Computed values

Calculations on Ag (space group R-3m) (+3% uniaxial strain along [1-100]) with EAM (force field) yield a strain energy per atom of 4.627 meV atom⁻¹ and a σ (uniaxial, tension positive) of 2.856 GPa.

With r²SCAN, we obtain for β-Sn₃N₄ (space group P6₃/m) (remark: doubtful: it includes the strain energy of another functional's geometry) a heat of formation of 0.21 eV per atom.

Calculations on wurtzite LiF (+2% biaxial strain parallel to (11-20)) with GGA-PBEsol yield a wavenumber of the lowest-lying optical phonon at the Brillouin zone centre (negative if imaginary) of 135.8 cm-1 and a ⟨ε_∞⟩ of 1.897. When unstrained LiF (Fm-3m) is measured, the electronic permittivity is 1.96.

With rev-vdW-DF2, we obtain for 1T-SnSSe a compression modulus of 33 GPa.

Calculations on a sheet of ZrPtS2Se2 with r²SCAN yield a length of lattice vector a of 3.676 angstrom, a lattice parameter b of 6.105 angstrom, an average distance from each atom to its closest neighbor of 2.470 angstrom, a vertical height h between the lowest and highest atoms of 3.186 angstrom, a smallest first-neighbour distance of zirconium of 2.459 angstrom and a maximum first-shell bond length around zirconium of 2.828 angstrom.

With PET-OMAD-S (machine-learned potential), we obtain for PbTiN2 (space group P4/nmm) a heat of formation of -0.74 eV per atom.

With rev-vdW-DF2, we obtain for monoclinic ordered Sn₀.₇₅Ge₀.₂₅O (space group P2₁) a smallest first-neighbour distance of germanium of 1.939 angstrom and a maximum first-shell bond length around germanium of 1.978 angstrom.

With GGA-PBEsol, we obtain for tetragonal ordered Sc₀.₅In₀.₅N (space group P4/mmm) an electron effective mass of 0.12 m_0.

Calculations on rhombohedral Sn₃Ge₄Se₄Te₃ (space group R3m) (+1.6% biaxial strain parallel to (0001)) with GGA-PBEsol yield a strain energy per atom of 3.415 meV atom⁻¹ and an average of the two in-plane principal stresses (tension taken as positive) of 1.358 GPa.

With GGA-PBEsol, we obtain for CdZn3SeTe3 (space group P3m1) (remark: without LO-TO splitting) a maximum zone-center phonon frequency (no LO-TO splitting) of 199 cm-1.

With GGA-PBE, we obtain for rhombohedral SiC₄ (space group R3m) (-1% biaxial strain parallel to (0001)) an ε_zz (z normal to the (0001) plane) of 0.192 %.

With RPBE, we obtain for orthorhombic InB₅As₆ (space group Amm2) (pressurized to 3 GPa) a D(E) averaged from about 0.4 eV below to about 0.4 eV above E_F of 0.112 states/eV per atom.

Calculations on hexagonal BN (uniaxial strain ∥ [11-20]: +2%, transverse dimensions constant) with DFT-LDA yield a theoretical E_g of 3.29 eV. Experimentally, unstrained BN (hexagonal, P63/mmc) has a band gap of 6.4 eV (approximate).

Calculations on hexagonal AsVSe₄ (space group P-6m2) with DFT-LDA (remark: doubtful: it includes the strain energy of another functional's geometry) yield a heat of formation of -0.28 eV per atom.

With GGA-PBEsol, we obtain for tetragonal Zn₄ZrSb₂As₂ (space group P4/mmm) (+3% biaxial strain parallel to (001)) an ε_zz (z normal to the (001) plane) of -1.677 %.

Calculations on CrTiCN (space group R3m) with GGA-PBE yield a D(E) averaged from about 0.2 eV below to about 0.2 eV above E_F of 0.671 states/eV per atom, an average electron speed at the Fermi level of 2.622 10⁵ m/s, an electron spin polarization in an energy window around E_F of 44.14 % and a maximum spin magnetic moment on a single atom of 1.755 μB.

Calculations on tetragonal Ba₃SnTi₂O₉ (space group P4/mmm) (-0.5% biaxial strain parallel to (100)) with PBE0+D3(BJ)-ATM yield a theoretical minimum direct band gap of 4.101 eV.

With DFT-LDA, we obtain for monoclinic In₂SbBi (space group P2₁/m) a D(E) averaged from about 0.2 eV below to about 0.2 eV above E_F of 0.281 states/eV per atom.

With MACE-MPA-0 (machine-learned potential), we obtain for tetragonal Sr₂NbSnO₆ (space group P4/mmm) an elastic stiffness c44 of 54.66 GPa.

With GFN1-xTB (tight binding), we obtain for orthorhombic ordered Al₀.₅Ga₀.₅As₀.₅P₀.₅ (space group Pmm2) (+2.4% biaxial strain parallel to (010)) an average volume per atom of 22.9 A^3/atom.

With HSE, we obtain for monoclinic ordered Zr₀.₅Ti₀.₅O₂ (space group Cm) (+1.6% [010] uniaxial strain) a theoretical minimum direct band gap of 4.796 eV. When unstrained Zr0.5Ti0.5O2 (alloy, Pbcn) is measured, the band gap is 3.65 eV (diffuse reflectance at room temperature).

Calculations on monoclinic ordered In₀.₂₅Ga₀.₅Al₀.₂₅Sb₀.₅As₀.₅ (space group Cm) (pressurized to 1 GPa) with PET-MAD-S 1.6 (machine-learned potential) yield an average volume per atom of 26.8 A^3/atom.

Calculations on NiAs-type NiTe (space group P6₃/mmc) (-0.5% biaxial strain parallel to (0001)) with GGA-PBEsol (remark: without LO-TO splitting) yield a maximum zone-center phonon frequency (no LO-TO splitting) of 212 cm-1.

Calculations on orthorhombic ordered Sn₀.₅Si₀.₅O₂ (space group Cmmm) (+1.6% biaxial strain parallel to (100)) with HSE06@PBE yield a theoretical minimum direct band gap of 3.376 eV.